Simulation summary

formula, symmetry, case, theory, remark, result, measured
BAs, P3m1, "sheet, 4 layers", HSE06@PBE, -, calculated smallest direct gap 1.014 eV, "bulk BAs (zinc blende, F-43m): smallest direct gap 4.12 eV (300 K, spectroscopic ellipsometry)"
c-sodium tetrathioantimonate (001) surface, -, 10.7 Å thick layer, GGA-PBEsol, -, ionization potential 6.20 eV, -
BaCr2As2, I4/mmm, "(101) surface, 11.5 Å film", LDA, not the ground state, magnetic moment per atom 1.00 μB per atom, -
indium metal (110) surface, "Fm-3m, cubic", 9.8 Å thick layer, LDA, -, density of states within about 0.2 eV of the Fermi energy 0.579 states/eV per atom, -
YLuB4C4, P4/m, "neutral C vacancy, 40-atom cell, from the pure elements", GGA-PBEsol, -, ΔEf 3.30 eV, -
diamond cubic Si, Fd-3m, "(111) surface, 18.8 Å film, hydrogen-capped", HSE06@PBE, -, calculated smallest direct gap 2.352 eV, "bulk Si (Fd-3m): smallest direct gap 3.4 eV (298 K, at Γ)"
GaInSSe, "Cm, monoclinic", "ultrathin sheet, layer count 2", HSE06@PBE, doubtful, ionization potential 6.22 eV, -
hafnium zirconate (100) surface, "Cmmm, orthorhombic", 13.7 Å thick layer, GGA-PBEsol, -, calculated band gap 3.64 eV, -
AsGa3Sb2, "P3m1, trigonal", "magnesium dopant on a gallium site (next to 1 As and 3 Sb), site fraction 1/12", GGA-PBE, -, energy of substitution 0.32 eV, -
PdNiGe, P4/nmm, -, GGA-PBE, -, density of states within about 0.4 eV of the Fermi energy 0.227 states/eV per atom, -
Al12Mg16Sc, "I-43m, cubic", "indium dopant on a magnesium site (16-fold site), site fraction 1/16", r²SCAN, -, unit cell dimension a 10.45 angstrom; avg. dopant–NN distance (16 neighbors) 3.265 angstrom; ΔV/V (per-atom volumes) 0.798 %, -
Al2InSb3 (11-20) surface, "P3m1, trigonal", 9.0 Å thick layer, HSE06@PBE, -, calculated smallest direct gap 1.716 eV, -